Formula  Symmetry  System  Theory  Remark  Highest phonon wavenumber at q = 0 (without LO–TO splitting) [cm⁻¹]  experimental value
Ga7SbAs8  Pm  -  MACE-MPA-0 (machine-learned potential)  without LO-TO splitting  246  -
GeSn4C  Imm2  -  PET-MAD-S 1.6 (machine-learned potential)  without LO-TO splitting  457  -
beta-Sn3N4  P63/m  -  PBEsol  without LO-TO splitting  763  -
Ti4PdPt3Si4  P-43m  -  PET-MAD-S 1.6 (machine-learned potential)  without LO-TO splitting  375  -
CuPt-ordered InGaP2  R3m  -1.2% isotropic strain within the (10-10) plane  PBE  without LO-TO splitting  348  unstrained InGaP2 (alloy, F-43m): highest zone-centre phonon 372 cm⁻¹ (infrared transmission)
Ge3Si  P3m1  +5.4% shear strain between [1-100] and [0001]  PET-OMAD-S (machine-learned potential)  without LO-TO splitting  389  -
ZrGeTe  P4/nmm  +2.4% [001] uniaxial strain  r2SCAN+rVV10  without LO-TO splitting  236  -
tetragonal BaO2  I4/mmm  +2% isotropic strain within the (110) plane  PBE  without LO-TO splitting  868  unstrained BaO2 (I4/mmm): highest zone-centre phonon 843 cm⁻¹ (powder, Raman)
double perovskite Ba2YNbO6  -  -4.5% strain along [111], no Poisson relaxation  PBEsol  without LO-TO splitting  856  unstrained Ba2YNbO6 (Fm-3m): highest zone-centre phonon 806 cm⁻¹ (powder, Raman)
LaYSb2  P4/mmm  -  LDA  without LO-TO splitting  171  -
PbZrO3  Pm-3m  on the lattice of PbTiO3  PBEsol  without LO-TO splitting  799  -
ThNi2  P6/mmm  cell parameters taken from ThCu2  r2SCAN  without LO-TO splitting  139  -
VMoN2  P-3m1  -  CHGNet 0.3.0 (machine-learned potential)  without LO-TO splitting  488  -
GaAlS3  R-3  -  MACE-MPA-0 (machine-learned potential)  without LO-TO splitting  353  -
HfO2  P42/nmc  -  SevenNet-l3i5 (machine-learned potential)  without LO-TO splitting  671  HfO2 (P21/c): highest zone-centre phonon 773 cm⁻¹ (Raman scattering)
ThRu2  Fd-3m  +2% biaxial strain in the (001) plane, other dimensions held  CHGNet 0.3.0 (machine-learned potential)  without LO-TO splitting  43  -
AuIn3  P4/mmm  -  MACE-MPA-0 (machine-learned potential)  doubtful: it relaxed to a cell whose proportions differ from the given one's by over 8%; without LO-TO splitting  97  -
InScO3  Cm  -  PBEsol  without LO-TO splitting  646  -
Li3TaO4  I4/mmm  -  SevenNet-0 (machine-learned potential)  without LO-TO splitting  675  -
SnO2  P42/nmc  -  vdW-DF-cx  without LO-TO splitting  682  SnO2 (rutile, P42/mnm): highest zone-centre phonon 782 cm⁻¹ (single crystal, B2g)
GaAlAsSb  P3m1  -  LDA  without LO-TO splitting  330  -
InBeN  P21/c  -  PBEsol  without LO-TO splitting  1035  -
brucite-type H2CdO2  -  -  r2SCAN+D4  without LO-TO splitting  3779  highest zone-centre phonon 3607 cm⁻¹ (powder, infrared absorption)
AlB2-type TiB2  -  -  optB88-vdW  without LO-TO splitting  863  -
Pb3Se2Te  P-3m1  -0.75% isotropic strain within the (0001) plane  GFN1-xTB (tight binding)  without LO-TO splitting  189  -
W2IrPt  Pmm2  -  PBEsol  without LO-TO splitting  192  -
PtPd3Ge4  Pm  -  PET-OMat-S (machine-learned potential)  without LO-TO splitting  229  -
Mo3WSi8  Immm  -  MACE-MPA-0 (machine-learned potential)  without LO-TO splitting  394  -
InGa2Al2P5  Cm  -  PET-MAD-S 1.6+D3(BJ) (machine-learned potential)  without LO-TO splitting  444  -
wurtzite AlN  P63mc  -0.75% biaxial strain in the (0001) plane  PBE  without LO-TO splitting  714  AlN (F-43m): highest zone-centre phonon 646 cm⁻¹ (film, infrared spectroscopic ellipsometry)
CaTiO2F2  R3m  -  SevenNet-0 (machine-learned potential)  without LO-TO splitting  719  -
Sn2ZnO3  Immm  -  MACE-MPA-0 (machine-learned potential)  without LO-TO splitting  461  -